Simulation summary

With r2SCAN+rVV10, we obtain for SbF3 (Cm) (no spin) a crystal density of 5.04 g/cm3 and a cohesive energy Ec of 3.87 eV atom⁻¹. In the lab, SbF3 (Ama2) shows a cohesive energy of 352 kcal/mol (298 K). In the lab, SbF3 (orthorhombic, Ama2) shows a density of 4.379 g/cm³ (294 K).
Calculations on LaPrAl2O6 (lanthanum praseodymium aluminum oxide) (Pmma, orthorhombic) with DFT (r2SCAN) yield a volume per atom of 10.8 Å³ per atom.
Calculations on Pb3SnTe4 (lead tin telluride) (P4/mmm, tetragonal) with hybrid DFT (HSE06) yield a calculated minimum direct energy gap of 0.65 eV.
With DFT (r2SCAN), we obtain for the Co-Al compound CoAl2 (P-1, triclinic) (spin-restricted) a volume per atom of 13.0 Å³ per atom.
Calculations on Ir2WO6 (P2/c) with B3LYP yield a volume per atom of 11.2 Å³ per atom.
Calculations on SrI2 (Pnnm) with DFT (r2SCAN) yield a crystal density of 3.96 g/cm3 and a cohesive energy Ec of 3.38 eV atom⁻¹. In experiments on SrI2 (Pbca), the density is 4549 kg/m³ (298 K) and the cohesive energy is 225.5 kcal/mol (experimental atomization energy per formula unit).
With DFT (r2SCAN), we obtain for LaB3O6 (C2/c) a volume per atom of 10.6 Å³ per atom. As measured, it has a volume of 10.53 Å³/atom (diffraction).
Calculations on BaNiAlSi2 (P42/mmc) with DFT (r2SCAN) yield a volume per atom of 19.2 Å³ per atom.